Formula & Space group & Case & expt. & Method & Calculated energy gap [eV] \\
\hline
As$_{2}$CaZn$_{2}$ & P$\bar{3}$m1 & P = 6 GPa & - & DFT-PBEsol & 0.51 \\
AlB2-type niobium diboride & - & +0.5% uniaxial deformation along [0001] & unstrained NbB2 (P6/mmm): band gap 0 eV (a metal, no gap) & WC & 0.00 \\
fcc gold & - & - & band gap 0 eV (a metal, no gap) & RPBE & 0.00 \\
zinc-blende cadmium(II) sulfide & - & - & band gap 2.42 eV (sphalerite, 298 K) & DFT-PBEsol & 1.01 \\
Heusler AlPd$_{2}$Sc & - & lattice parameters set to ScPd$_{2}$Ga values & - & rev-vdW-DF2 & 0.00 \\
In5Sn & R32 & - & - & DFT (r2SCAN) & 0.00 \\
thiogallate-type cadmium aluminum selenide & - & - & band gap 3.08 eV (13 K, optical energy gap) & PBEsol+D3(BJ) & 2.02 \\
VMo3N4 & P-6m2 & - & - & DFT-PBE & 0.00 \\
B1 sodium fluoride & - & - & band gap 11.5 eV & hybrid DFT (HSE06) & 8.44 \\
carborundum (SiC) & P3m1 & ε$_{biax}$ = -1.5% in the (0001) plane & unstrained SiC (6H): band gap 3.0 eV (approximate value) & GW (G0W0@PBE) & 1.06 \\
wurtzite gallium(III) nitride & P6$_{3}$mc & P = 12 GPa & GaN (wurtzite, P63mc) at ambient pressure: band gap 3.42 eV & DFT (r2SCAN) & 2.69 \\
fluorite-type AuIn$_{2}$ & - & +1% uniaxial deformation along [001] & unstrained AuIn2 (Fm-3m): band gap 0 eV (a metal, no gap) & DFT-PBEsol & 0.00 \\
löllingite (iron diarsenide) & - & P = 20 GPa & FeAs2 (marcasite/loellingite type, Pnnm) at ambient pressure: band gap 0.2 eV (300 to 550 K, thermal gap, from slope Eg/2kT, resistivity vs temperature) & rev-vdW-DF2 & 0.34 \\
wurtzite ZnTe & P63mc & - & ZnTe (P63mc): band gap 2.3 eV (nanostructure, micro-photoluminescence of single nanowires at room temperature) & DFT (LDA) & 1.33 \\
zinc-blende CdSe & F-43m & - & band gap 1.7 eV (sphalerite, 300 K, direct) & HSE06@PBE & 1.40 \\
spinel magnesium orthogermanate & - & ε$_{biax}$ = +2.25% in the (001) plane & Mg2GeO4 (spinel, Fd-3m): optical gap 5.1 eV (film, spectroscopic ellipsometry) & HSE06@PBE & 4.90 \\
CHf$_{2}$N$_{2}$Ti & P$\bar{3}$m1 & - & - & DFT (LDA) & 0.00 \\
anatase-type SnO2 & I41/amd & - & SnO2 (rutile, P42/mnm): band gap 3.8 eV (powder, UV-vis-NIR diffuse reflectance) & rSCAN & 2.15 \\
AlB2-type MgB2 & P6/mmm & -1.6% uniaxial strain along [0001] & unstrained MgB2 (P6/mmm): band gap 0 eV (a metal, no gap) & DFT-PBE & 0.00 \\
BeTe$_{4}$Zn$_{3}$ & P$\bar{4}$3m & - & - & r2SCAN+D4 & 2.32 \\
MgZnO2 & P3m1 & +2% biaxial strain in the (0001) plane & MgZnO2 (alloy, P63mc): band gap 4.5 eV (film) & PBE+rVV10L+U & 2.14 \\
AlBN$_{2}$ & P3m1 & - & - & HSE06@PBE & 5.56 \\
rock-salt strontia & Fm$\bar{3}$m & ε$_{biax}$ = -0.5% in the (111) plane & unstrained SrO (rocksalt, Fm-3m): band gap 6.1 eV (powder, O K-edge XES and XAS) & HSE06@PBE & 5.02 \\
C$_{2}$HfW & P$\bar{3}$m1 & lattice parameters set to HfTaC$_{2}$ values & - & DFT-PBEsol & 0.00 \\
BrKO$_{3}$ & R3m & ε$_{biax}$ = +1.2% in the (0001) plane & - & vdW-DF-cx & 3.06 \\
rock-salt magnesium selenide & - & - & MgSe (zinc blende, F-43m): band gap 4.05 eV (300 K) & GW (G0W0@PBEsol) & 2.94 \\
α-KHF2 & I4/mcm & at 8 GPa & - & DFT (LDA) & 8.01 \\
rock-salt barium monoselenide & Fm$\bar{3}$m & ε$_{biax}$ = +1% in the (001) plane & unstrained BaSe (NaCl type, Fm-3m): band gap 3.42 eV (single crystal, 2 K, indirect, X conduction band to Γ valence band) & GW (G0W0@PBE) & 3.11 \\
CaGaN & P4/nmm & - & - & DFT (LDA) & 0.00 \\
zinc-blende gallium(III) antimonide & - & P = 1 GPa & GaSb (zincblende, F-43m) at ambient pressure: band gap 0.75 eV (300 K, direct) & B3PW91 & 1.20 \\
fcc calcium metal & - & - & band gap 0 eV (a metal, no gap) & PBE+D3(BJ) & 0.00 \\
CdI2-type palladium ditelluride & - & ε$_{biax}$ = +2.4% in the (0001) plane & unstrained PdTe2 (C6, P-3m1): band gap 0 eV (a metal, no gap) & DFT-PBEsol & 0.00 \\